DFT-PBEsol predicts that trigonal MoTa2Si2C5 [No. 156] has a heat of formation of 0.15 eV per atom.
PET-OMat-S (machine-learned potential) predicts that monoclinic ZnCu2SiS3Te [No. 9] has a polycrystalline transverse sound velocity of 2.463 km s⁻¹ and an elastic-constant Debye temperature T_D of 300.1 K.
DFT (LDA) gives Li7Ni2 [P-31m] (remark: without LO-TO splitting) an ω_max(Γ) of 518 cm-1.
rev-vdW-DF2 gives cubic GeS [No. 225] a V/N of 19.8 Å3/atom. Experimentally, GeS (Pnma) has a volume of 20.48 Å³/atom (diffraction).
DFT-PBEsol predicts that a sheet of Ge2S3Te has a density of states within about 0.2 eV of the Fermi energy of 0.265 states/eV per atom.
DFT-r2SCAN predicts that Pb4SSe2Te [I-42m] has a calculated density of 5.836 g/cm³, an average nearest-neighbor distance of 2.920 angstrom, a lattice parameter a of 6.878 angstrom, a cell length c of 13.79 angstrom and an average of the 4 shortest interatomic distances from the Pb site of 2.985 angstrom.
DFT-PBEsol gives tetragonal Fe2C [No. 140] (at 8 gigapascals) a lattice parameter a of 4.720 angstrom, a cell length c of 4.409 angstrom, a calculated density of 8.366 g/cm³, an average nearest-neighbor distance of 2.058 angstrom, a shortest center-to-vertex distance in the C coordination polyhedron of 2.058 angstrom and a longest C–neighbour distance in the first coordination sphere of 2.204 angstrom. Experiment gives Fe2C (phase not stated) at ambient pressure a density of 7.16 g/cm³ (X-ray density).
DFT (LDA) gives tetragonal NiCoPt2Ge2 [No. 115] (remark: doubtful: it includes the strain energy of another functional's geometry) a heat of formation of -0.37 eV per atom.